Calculations on Na₂OsF₇ in Fd3̄m with r²SCAN+rVV10 yield a calculated band-gap energy of 2.20 eV.
With DFT-r2SCAN, we obtain for trithorium tetranitride (Th₃N₄) in I4̄3d an average volume per atom of 15.9 Å³/atom. When Th3N4 (R-3m) is measured, the volume is 16.94 Å³/atom (diffraction).
With DFT-PBEsol, we obtain for ZrNb3Fe8 in P-4m2 a ΔEf of -0.18 eV atom⁻¹.
Calculations on Mn₃As₂ in P3̄m1 with DFT-r2SCAN yield a calculated band-gap energy of 0.00 eV.
With DFT-r2SCAN, we obtain for Sr₅P₂O₂ in Pnma a total magnetic moment per atom of 0.00 μB/atom.
With DFT-HSE06, we obtain for NaBaTaReO₆ in P4/nmm a total magnetic moment per atom of 0.00 μB/atom.
Calculations on Be4NiO5 in Pmn21 with DFT-r2SCAN yield a largest local moment of 1.56 μB, a net magnetization of 0.00 T and an energy by which FM order is favored over the best competing order of -24 meV per magnetic atom.
With r²SCAN+U, we obtain for ZnNiO₂ in R3̄m a shear modulus of 85 GPa and an E of 225 GPa.